Simulation summary

crystal & space group & system & method & remark & result & measured \\
\hline
MoTi$_2$ZrN$_4$ & R3m, #160 & -1.5% biaxial strain in the (0001) plane & PBEsol & - & volume per atom 9.9 Å3/atom & - \\
Pt$_2$RuTi$_3$Si$_3$ & P3m1, #156 & - & PBEsol & - & formation energy -0.51 eV/atom & - \\
Ga2STe2 & Imm2 & +0.75% biaxial strain in the (100) plane & LDA & - & calculated smallest valence-to-conduction band gap at the same k-point 1.305 eV & - \\
AuSr$_8$N$_4$ & R$\bar{3}$m, #166 & - & PET-OMAD-S (machine-learned potential) & - & volume per atom 27.8 Å3/atom & - \\
TiNaS$_2$ & P$\bar{3}$m1, #164 & - & HSE06 & - & c$_{44}$ 36.11 GPa; Poisson's ratio (Voigt–Reuss–Hill average) 0.240; speed of sound (longitudinal, polycrystalline) 6.348 km s⁻¹; transverse wave speed c$_T$ in a polycrystalline solid 3.713 km s⁻¹; θ$_D$ from elastic constants 468.9 K & - \\
Cu$_7$Rh & P2/m, #10 & - & PBEsol & - & density 9.707 g/cm^3; average nearest-neighbor distance 2.521 angstrom; unit-cell parameter a 4.392 angstrom; cell parameter along the b axis 2.567 angstrom; unit-cell parameter c 8.464 angstrom; conventional-cell β 100.9 deg & - \\
AlFe$_2$Mn & F$\bar{4}$3m, #216 & - & LDA & not the ground state; doubtful & Fermi-surface average of v$_F$ 1.800 10⁵ m/s; DOS spin polarization near E$_F$ -1.69 % & - \\
B$_4$P$_3$As & I$\bar{4}$2m, #121 & -3% uniaxial strain along [001], other dimensions held & DD-RSH-CAM & - & calculated smallest valence-to-conduction band gap at the same k-point 1.551 eV & - \\
InMgCu$_2$Ag$_2$Sc$_2$ & P$\bar{4}$m2, #115 & on the lattice of Sc2Ag2Cu2InGa & r2SCAN & - & density of states N(E) averaged over approximately E$_F$ ± 0.2 eV 0.492 states/eV per atom; arithmetic mean of the Voigt and Reuss shear moduli 42.38 GPa; Young's modulus E in the Hill approximation 112.8 GPa; c$_{11}$ 184.8 GPa; c$_{12}$ 50.78 GPa; c$_{13}$ 96.63 GPa & - \\
AuCl$_3$ & P2$_1$/c, #14 & - & r²SCAN+D3(BJ) & - & unit-cell parameter a 6.470 angstrom; cell parameter along the b axis 10.95 angstrom; unit-cell parameter c 6.357 angstrom; density 4.858 g/cm^3; average nearest-neighbor distance 2.283 angstrom; conventional-cell β 112.9 deg & a = 6.57, b = 11.04, c = 6.44 Å (X-ray cell quoted from Acta Cryst. 11, on the paper's own axes), density 4.67 g/cm³ \\
Al$_2$Ni$_4$NbSc & P$\bar{6}$m2, #187 & - & HSE06 & - & calculated VBM–CBM gap 0.00 eV & - \\
Cu$_2$Ru$_2$Co$_3$ & C2/m, #12 & on the lattice of Co3Ni2Cu2 & HSE03 & - & density of states N(E) averaged over approximately E$_F$ ± 0.2 eV 0.416 states/eV per atom; DOS spin polarization near E$_F$ 17.92 %; maximum atom-resolved spin moment 2.045 μB & - \\
Al$_6$CuCo$_5$ & Cmmm, #65 & - & r2SCAN & - & total magnetic moment per atom 0.22 Bohr magnetons per atom & - \\
CaSrNI & R3m, #160 & - & PET-OMat-S (machine-learned potential) & - & compression modulus 45 GPa & - \\
Al$_5$Ga$_3$N$_7$As & P3m1, #156 & - & AM05 & - & density of states N(E) averaged over approximately E$_F$ ± 0.4 eV 0.083 states/eV per atom & - \\
Al$_2$In$_3$B$_3$P$_8$ & P222, #16 & -1% biaxial strain in the (010) plane & r2SCAN & - & volume per atom 18.3 Å3/atom & - \\
Co3Ga & Pm-3m & - & OFR2 & - & volume per atom 11.1 Å3/atom & - \\
CoBa$_2$B$_2$O$_6$ & R$\bar{3}$m, #166 & +3.6% biaxial strain in the (0001) plane & r²SCAN+SOC & doubtful: the average over energy may be far from the value at the Fermi level itself, and can even change the other way & density of states N(E) averaged over approximately E$_F$ ± 0.4 eV 0.247 states/eV per atom & - \\
Ga$_2$Cu$_2$La & P4/nmm, #129 & on the lattice of LaRh2Ga2 & HSE06 & - & calculated VBM–CBM gap 0.00 eV & - \\
Al$_7$Sb$_5$As$_2$ & R3m, #160 & +2% biaxial strain in the (0001) plane & PET-OMAD-S (machine-learned potential) & - & E$_{strained}$ − E$_{unstrained}$ 7.648 meV per atom; mean in-plane stress (negative in compression) 2.187 GPa & - \\
Fe6NiPtN2 & I4/mmm & - & PBEsol+DMFT & - & maximum long-time d-shell magnetic moment in the paramagnetic phase 1.907 μB; largest equal-time local magnetic moment of any d shell 2.440 μB; quasiparticle mass renormalisation 4.295 & - \\
GaRhHf & P$\bar{6}$2m, #189 & - & AM05 & - & volume per atom 16.1 Å3/atom & - \\
InSiO$_3$ & P$\bar{3}$1m, #162 & on the lattice of InGeO3 & HSE06 & - & calculated VBM–CBM gap 2.57 eV & - \\
Al4B2N4AsP & Cm & - & PBEsol & - & volume per atom 11.4 Å3/atom & - \\
C$_{26}$H$_{26}$Br$_2$N$_2$Te$_3$ & P$\bar{1}$, #2 & - & r²SCAN+D3(BJ) & - & electron band mass 1.65 m_0 & - \\
SbGaSeTe2 & R3m & at 2 GPa & LDA & - & density of states N(E) averaged over approximately E$_F$ ± 0.2 eV 0.229 states/eV per atom & - \\
ordered In$_{0.4}$Ga$_{0.6}$P & Cm, #8 & - & PBEsol & - & volume per atom 22.1 Å3/atom & - \\
Nb$_2$CoLaO$_7$Br & P4/mmm, #123 & +0.75% biaxial strain in the (001) plane & HSE06 & - & maximum atom-resolved spin moment 2.700 μB & - \\
Pt$_7$Cr & Fm$\bar{3}$m, #225 & - & PBEsol+SOC & - & total magnetic moment per atom 0.41 Bohr magnetons per atom & - \\
Ca2MgSbBi & Cmc21 & - & MACE-MPA-0 (machine-learned potential) & without LO-TO splitting & maximum zone-center phonon frequency (no LO-TO splitting) 236 1/cm & - \\
B$_2$F$_3$I$_3$ & P$\bar{6}$, #174 & at 1 GPa & HSE06+D3 & - & volume per atom 27.0 Å3/atom & - \\
GaFe$_9$Sc$_2$ & P4/mmm, #123 & - & PET-OMat-S (machine-learned potential) & - & volume per atom 13.3 Å3/atom & - \\